Computed values

PBEsol run on MgCd3S2Se2 in R3m finished: energy of formation = -0.72 eV/atom
PBEsol run on Li4AgBr5 in R3m finished: lowest optical phonon at the zone centre (negative if imaginary) = 17.10 cm⁻¹, mean electronic relative permittivity = 3.150, long-wavelength refractive index (mean over directions) = 1.775, birefringence (extraordinary less ordinary index) = -0.015
r2SCAN+rVV10 run on titanium germanide (Ti2Ge) in I4/mcm finished: calculated band gap = 0.00 eV
PET-OMat-S (machine-learned potential) run on Ti3Pt3GeSi2 in Imm2 finished: volume = 17.3 Å³/atom
rVV10 run on titanium vanadium tantalum sulfide (TiVTaS6) in P3m1, keeping the TiSnTaS6 lattice finished: density of states within about 0.2 eV of the Fermi level = 0.520 states/eV per atom, spin polarisation near the Fermi level = 42.17 %, largest spin moment on one atom = 1.156 μB
PBEsol run on Zr3Pd4As4 in I-42m finished: bulk modulus = 120 GPa
revTPSS run on palladium antimonide (PdSb2) in Pnnm finished: density of states within about 0.2 eV of the Fermi level = 0.381 states/eV per atom
optPBE-vdW run on titanium nitride (TiN) in Pm-3m finished: density of states within about 0.2 eV of the Fermi level = 0.888 states/eV per atom
PBEsol run on Pb4Se3Te in Pmmm (remark: doubtful: the gap is so narrow that the bands may be crossed or inverted) finished: calculated smallest direct gap = 0.023 eV
r2SCAN+D3(BJ) run on ScSiSe3 in R-3 finished: energy of formation = -1.23 eV/atom
PBEsol run on L12 Ni3Sn in Pm-3m, +1.6% uniaxial strain along [001], other dimensions held finished: density of states within about 0.2 eV of the Fermi level = 0.702 states/eV per atom, mean Fermi velocity = 1.457 10⁵ m/s, energy relative to the unstrained cell = 2.669 meV/atom, uniaxial stress, positive in tension = 4.255 GPa
PET-OMat-S (machine-learned potential) run on Ga6N5As in P31m (remark: without LO-TO splitting) finished: top optical phonon = 614 cm-1
HSE06 run on Ca2Sn3O8 in C2/m finished: calculated band gap = 4.32 eV
r2SCAN+D3(BJ) run on alpha-SnO, -2% strain applied along the [110] axis finished: lattice constant a = 3.758 Å, lattice constant c = 4.816 Å, density = 6.579 g/cm³, mean distance to the nearest neighbour = 2.207 Å, shortest distance from O to its first shell of neighbours = 2.207 Å, longest distance from O to its first shell of neighbours = 2.207 Å; vs lab value: unstrained SnO (P4/nmm): a = 3.799, c = 4.841 Å (diffraction); unstrained SnO (tP4, P4/nmm): density 6.45 g/cm³
r2SCAN run on iron copper sulfide (FeCu4S4) in I-42m, +1% strain applied along the [001] axis finished: net moment = 0.44 μB/atom
PET-OMAD-S (machine-learned potential) run on gold vanadium oxide (AuVO3) in Cm finished: bulk modulus = 85 GPa
HSE06 run on cubic perovskite BaZrO3 finished: lattice constant a = 4.192 Å, density = 6.233 g/cm³, mean distance to the nearest neighbour = 2.270 Å, mean distance from Zr to its 6 nearest neighbours = 2.096 Å; vs lab value: a = 4.19 Å, density 6.23 g/cm³ (cubic perovskite, theoretical density)
HSE06 run on Cu2HgTiSSe3 in Cm finished: energy of formation = -0.64 eV/atom
HSE06 run on Sc4BiAs2Te in Cmmm finished: bulk modulus = 79 GPa
r2SCAN run on strontium mercury fluoride (SrHg3F8) in Pm-3m (remark: doubtful: the cell and its end members may not have kept one structure) finished: energy of mixing from SrF2 and HgF2 in the Fm-3m structure = 6.516 meV/atom
MACE-MPA-0 (machine-learned potential) run on Pt3Se4S4 in R3 finished: energy of formation = -0.18 eV/atom
PBEsol run on cadmium zinc selenide (CdZn3Se4) in Pm, keeping the MgZn3Se4 lattice finished: calculated band gap = 1.00 eV; vs lab value: CdZn3Se4 (alloy, F-43m): band gap 2.46 eV (film, 15 K, photoluminescence)
PET-OMAD-S (machine-learned potential) run on indium telluride (In4Te3) in R-3m finished: lowest optical phonon at the zone centre (negative if imaginary) = 51.14 cm⁻¹
r2SCAN+D3(BJ) run on AgNCO in P21/m, +2% biaxial strain in the (001) plane finished: lattice constant a = 3.360 Å, lattice constant b = 6.274 Å, lattice constant c = 5.510 Å, density = 4.288 g/cm³, mean distance to the nearest neighbour = 1.422 Å, shortest distance from N to its first shell of neighbours = 1.199 Å; vs lab value: AgNCO (P21/m): a = 5.474, b = 6.378, c = 3.417 Å (neutron powder diffraction, on the paper's own axes); unstrained AgNCO (P21/m): density 4 g/cm³ (293 K)